DFT results

4H-ZnS, +1.5% biaxial strain in the (0001) plane, other dimensions held; PBEsol (remark: without LO-TO splitting); top optical phonon 327 cm-1; vs experiment: unstrained ZnS (F-43m): highest zone-centre phonon 277 cm⁻¹ (Raman scattering at room temperature)
Ga4PAsSb2 (Pm); PBE; lattice constant a 5.895 Å; lattice constant b 4.187 Å; lattice constant c 8.401 Å; density 5.032 g/cm³; mean distance to the nearest neighbour 2.489 Å; β of the conventional cell 90.04 °
rhombohedral Ti-Zn compound TiZn (#166); MACE-MPA-0 (machine-learned potential); volume 16.1 Å³/atom
Zr3Si3N8 (R-3m), on the lattice of Zr3Ge3N8; GLLB-SC; hole mass (harmonic mean over directions) 0.734 m_e
orthorhombic CdZnSSe (#38), on the lattice of PbZnSSe; rev-vdW-DF2; density of states within about 0.2 eV of the Fermi level 0.215 states/eV per atom; mean Fermi velocity 3.920 10⁵ m/s
beta-Sn (I41/amd); vdW-DF-cx; density of states within about 0.2 eV of the Fermi level 0.482 states/eV per atom; mean Fermi velocity 12.75 10⁵ m/s
rutile VO2 (#136); PBE; energy of formation -2.38 eV/atom; vs experiment: formation enthalpy -713 kJ/mol (tetragonal)
orthorhombic magnesium fluoride (MgF2) (#74), started as C2/m; HSE06@PBE; calculated band gap 8.57 eV; vs experiment: MgF2 (P42/mnm): band gap 12.2 eV
BaSrAsCl (P4/mmm); r2SCAN; elastic constant C44 14.46 GPa; Poisson's ratio (Hill average) 0.242; longitudinal speed of sound in a polycrystal 3.984 km/s; transverse speed of sound in a polycrystal 2.324 km/s; elastic Debye temperature 239.2 K
monoclinic Nb2AsP (#9), -0.8% biaxial strain in the (001) plane; r2SCAN; volume 16.6 Å³/atom
LuHf2NbO8 (Cmm2); LDA; density 8.517 g/cm³; mean distance to the nearest neighbour 2.011 Å; lattice constant a 6.745 Å; lattice constant b 6.831 Å; lattice constant c 6.371 Å; mean distance from the Lu site to its 6 nearest neighbours 2.170 Å
cubic GeTe; PBE; volume 27.6 Å³/atom; vs experiment: volume 27.27 Å³/atom (diffraction)
tetragonal Rh-Ru-Al compound RhRuAl2 (#123); PBE; volume 13.5 Å³/atom
tetragonal Cd3SSe2 (#139); PET-OMat-S (machine-learned potential); volume 22.8 Å³/atom
alpha-SnO, +3% biaxial strain in the (001) plane; LDA (remark: without LO-TO splitting); top optical phonon 419 cm-1
indium selenide (InSe), two-dimensional structure; HSE06@PBE; calculated band gap 2.07 eV
orthorhombic Sn3SSe2 (#71); PBE; shear modulus (Hill average) 29.14 GPa; Young's modulus (Hill average) 73.21 GPa; Poisson's ratio (Hill average) 0.256; longitudinal speed of sound in a polycrystal 3.978 km/s; transverse speed of sound in a polycrystal 2.277 km/s; elastic Debye temperature 251.4 K
orthorhombic magnesium zinc zirconium oxide (MgZnZr4O10) (#38); r2SCAN; elastic Debye temperature 488.9 K
Tl2PbSe3 (C2/m); PET-OMAD-S (machine-learned potential); lowest optical phonon at the zone centre (negative if imaginary) 24.19 cm⁻¹
B2 PdZn (Pm-3m); PBEsol; volume 13.7 Å³/atom; vs experiment: PdZn (P4/mmm): volume 14.06 Å³/atom (diffraction)
cubic Nb-Ru-Pt compound NbRu2Pt (#225); r2SCAN; density of states within about 0.2 eV of the Fermi level 1.304 states/eV per atom; mean Fermi velocity 3.206 10⁵ m/s
Zn8S7Se (P3m1), at 5 GPa; MACE-MPA-0 (machine-learned potential); volume 19.4 Å³/atom
Ga4Te2SeS (P3m1), +1.2% biaxial strain in the (0001) plane; PBE+D3(BJ); calculated band gap 0.19 eV
tetragonal Mg4In2SbAs (#123), on the lattice of Li4In2SbAs; revPBE (remark: doubtful); density of states within about 0.2 eV of the Fermi level 0.468 states/eV per atom
hexagonal Co-Cu compound CoCu (#187); PBE; density of states within about 0.2 eV of the Fermi level 0.976 states/eV per atom; mean Fermi velocity 3.292 10⁵ m/s; spin polarisation near the Fermi level -66.21 %; largest spin moment on one atom 1.692 μB
TiRuNiAl (P4mm); PET-OMat-S (machine-learned potential); lowest optical phonon at the zone centre (negative if imaginary) 165.1 cm⁻¹
rutile NbO2 (P42/mnm); PBEsol; volume 11.7 Å³/atom; vs experiment: NbO2 (I41/a): volume 11.71 Å³/atom (diffraction)
tetragonal silver indium selenide (AgInSe2) (#140); PET-OMAD-S (machine-learned potential) (remark: without LO-TO splitting); top optical phonon 239 cm-1; vs experiment: AgInSe2 (I-42d): highest zone-centre phonon 219 cm⁻¹ (single crystal, polarised far-infrared reflectivity at room temperature)
trigonal BiSbPI (#156); PBE+D3(BJ); volume 28.9 Å³/atom
monoclinic PbSbS2Br (#12), +1% uniaxial strain along [100]; PBEsol; hole mass (harmonic mean over directions) 0.825 m_e; energy relative to the unstrained cell 0.333 meV/atom; uniaxial stress, positive in tension 0.389 GPa
monoclinic CaCH2Se3Cl (#12); r2SCAN (remark: doubtful: it includes the strain energy of another functional's geometry); energy of formation -0.54 eV/atom
monoclinic tungsten molybdenum nitride (WMo3N2) (#12), +1% biaxial strain in the (010) plane; LDA; calculated band gap 0.00 eV